Calculated properties

As1 Cu1 Pb1 S3 (Pmn2₁), with r2SCAN cell and atomic positions / mTASK / calculated minimum direct band gap: 1.82 eV [measured: band gap = 1.33 eV (295 K)]
rhombohedral BiI₃ / MS2 / calculated minimum direct band gap: 2.76 eV [measured: smallest direct gap = 1.96 eV (single crystal, spectroscopic ellipsometry)]